We ran GFN1-xTB (tight binding) on CuAgCl2 (space group P-4m2) (2 GPa) (remark: doubtful: it relaxed to a cell whose proportions differ from the given one's by over 8%) and found that its cell volume per atom is 23.0 Å³/atom. When ZrTa3Si4 (space group Pmm2) (12 GPa) is calculated with DFT (LDA), the cell volume per atom is 14.8 Å³/atom. We ran PET-OMAD-S (machine-learned potential) on Mg4GeSiO8 (space group P3m1) and found that its cell volume per atom is 10.8 Å³/atom. When rock-salt ZrN (space group Fm-3m) is calculated with DFT-PBE, the cell volume per atom is 12.2 Å³/atom. Experiment gives ZrN (Fm-3m) a volume of 11.99 Å³/atom (diffraction). When MgZnO2 (space group Pmn21) is calculated with DFT-PBE, the cell volume per atom is 12.8 Å³/atom. When BiNi7O12 (space group Cm) is calculated with PBE+U, the cell volume per atom is 9.9 Å³/atom. We ran DFT-PBE on K5NBr2 (space group P4/mmm) (at 1 GPa) and found that its cell volume per atom is 32.2 Å³/atom. We ran DFT-PBEsol on Sc2YAlO6 (space group P-6m2) and found that its cell volume per atom is 12.1 Å³/atom. We ran DFT-PBE on K3Cl2Br (space group I4/mmm) (+3% uniaxial strain parallel to [110]) and found that its cell volume per atom is 34.9 Å³/atom. We ran DFT-PBE on CSi9 (space group I-4m2) and found that its cell volume per atom is 18.2 Å³/atom. When 3R-AgCoO2 is calculated with DFT-PBE, the cell volume per atom is 11.0 Å³/atom. When SnGe4Si (space group Imm2) is calculated with DFT-PBEsol, the cell volume per atom is 24.2 Å³/atom. We ran DFT (LDA) on MgLaYO4 (space group I4mm) and found that its cell volume per atom is 12.3 Å³/atom. When AlInGa6Sb8 (space group F-43m) (2 GPa) is calculated with DFT-PBE, the cell volume per atom is 29.6 Å³/atom. We ran PET-OMat-S (machine-learned potential) on Pt2Ge (space group Pnma) and found that its cell volume per atom is 16.0 Å³/atom. When WReO6 (space group Pmma) (+3% uniaxial strain parallel to [100]) is calculated with PET-OMAD-S (machine-learned potential), the cell volume per atom is 13.6 Å³/atom. We ran DFT-PBEsol on K2Ag2SeTe (space group P4mm) (biaxial ε∥ = +2%, (001) plane) and found that its cell volume per atom is 27.6 Å³/atom. When MgSc2GeO6 (space group P2_1/c) (10 GPa) is calculated with DFT-PBEsol, the cell volume per atom is 9.5 Å³/atom. When Sr2HfSnO6 (space group P4/mmm) (4.5 GPa) is calculated with DFT-PBE, the cell volume per atom is 13.7 Å³/atom. We ran PET-OMAD-S (machine-learned potential) on NbWCN (space group P3m1) (+2.4% biaxial strain in the (0001) plane) and found that its cell volume per atom is 11.0 Å³/atom. We ran MACE-MPA-0 (machine-learned potential) on HfSnGeSiO8 (space group Pmmm) and found that its cell volume per atom is 10.9 Å³/atom. We ran DFT-PBEsol on Nb3ZrO8 (space group Cmmm) (biaxial ε∥ = +2.4%, (010) plane) and found that its cell volume per atom is 10.6 Å³/atom. When Pb2SeTe (space group P3m1) is calculated with DFT-PBE, the cell volume per atom is 40.9 Å³/atom. We ran SevenNet-l3i5 (machine-learned potential) on LaCo2C2 (space group I4/mmm) and found that its cell volume per atom is 12.5 Å³/atom.